According to the study of adsorption in HSE06+D4 (starting from r2SCAN+rVV10's structures), the (11-20) surface of Pb2GeTeSe2 [P3m1] has an O adsorption energy (HSE06+D4) of 1.21 eV, a S adsorption energy (HSE06+D4) of 0.01 eV and an E_ads(O) − E_ads(S) (HSE06+D4) of 1.203 eV. According to the study of adsorption in BEEF-vdW (on RPBE's structures), the (110) surface of Sc5Ir4Si10 [P4/mbm] has a BEEF-vdW error estimate for E_ads(H) of 0.09 eV, a BEEF-vdW ensemble standard deviation of the CO adsorption energy of 0.20 eV and a BEEF-vdW error estimate for the adsorption energy of H relative to that of CO of 0.18 eV. At the r2SCAN+rVV10 level, Sc2Nb3Ge3 [No. 38] shows a formation energy per atom of -0.72 eV/atom. According to r2SCAN+rVV10, AgBiTe [C2/m] has a compression modulus of 24 GPa. At the r2SCAN level, the (001) surface plane of LiLaPd2 [No. 59] shows a workfunction of 2.55 eV. According to OFR2, interstitial He in C40 NbSi2 [P6222] has a change in total cell magnetisation on addition of one helium atom of 0.00 μB. According to HSE06, ScAsS [No. 129] has a calculated VBM–CBM gap of 0.00 eV. At the r2SCAN level, Cr8O21 [No. 2] shows a theoretical density of 3.09 g/cm3, an energy above the convex hull of competing phases of 25 meV/atom and a cohesive energy per atom of 4.84 eV/atom. At the HSE06 level, Sb2TeS5 [No. 63] shows a calculated Eg (direct) of 0.86 eV. According to HSE06+D3, a neutral sulfur vacancy in HfS3 [No. 11] (S-rich limit) has an energy of formation of 0.75 eV. At the r2SCAN level, Ti3SnO8 [No. 65] (element: O, face: (0 1 0)) shows an energy to create one oxygen vacancy on a crystal facet of 3.23 eV. According to r2SCAN, HfNiAs [No. 62] has a shear modulus of elasticity of 74 GPa and a modulus of elasticity of 196 GPa. At the r2SCAN level, the (132) surface plane of Cu6Al5 [No. 65] shows a surface formation energy of 1.04 J/m². According to r2SCAN+rVV10, the (113) surface plane of Mg2SeS [No. 115] has a surface formation energy of 0.86 J/m². According to r2SCAN, Ti3Fe2Be [P4/mmm] has an elongation of the crystal's equilibrium form of 1, a flatness of the equilibrium crystal shape of 1.036, a mean surface energy of the equilibrium morphology of 2.79 J/m², an energy of formation for a particle 5 nanometres in size of 0.066 eV/atom and a particle sphericity from the Wulff construction of 0.96. At the r2SCAN+rVV10 level, Sb2OF8 [No. 15] shows a compression modulus of 25 GPa. At the r2SCAN+rVV10 level, Pd2Sb3Te [No. 164] shows a theoretical density of 8.27 g/cm3, an energy above the convex hull of competing phases of 108 meV/atom, a cohesive energy per atom of 3.56 eV/atom and an electronic DOS g(EF) of 0.48 per eV per atom. According to r2SCAN+rVV10, CsCl2F [No. 123] has a theoretical density of 3.14 g/cm3, an energy above the convex hull of competing phases of 10 meV/atom and a cohesive energy per atom of 2.67 eV/atom. At the PBEsol level, LaAuSb2 [No. 129] shows a theoretical density of 9.51 g/cm3, an energy above the convex hull of competing phases of 18 meV/atom and an electronic DOS g(EF) of 0.36 per eV per atom. According to r2SCAN, maleevite (BaSi2B2O8) has a shear modulus of elasticity of 60 GPa and a modulus of elasticity of 142 GPa. According to HSE06, as a correction to r2SCAN, the (001) surface plane of TlCdBr3 [No. 62] has an E_vac − EC (HSE06) of 3.06 eV and an IP (HSE06, most stable facet) of 6.71 eV. At the r2SCAN+U level, Ga7AlMo8O32 [No. 42] shows a formation energy per atom of -2.10 eV/atom. According to r2SCAN, a neutral gallium vacancy in Sr2Pd12Ga7 [No. 174] has a change in total supercell magnetisation on introducing a vacancy of 0.00 μB. According to r2SCAN, Ba2Nd2Cu2Ti2O11 [No. 123] has a V/N of 12.7 A^3/atom. In the lab, it shows a volume of 12.70 Å³/atom (diffraction).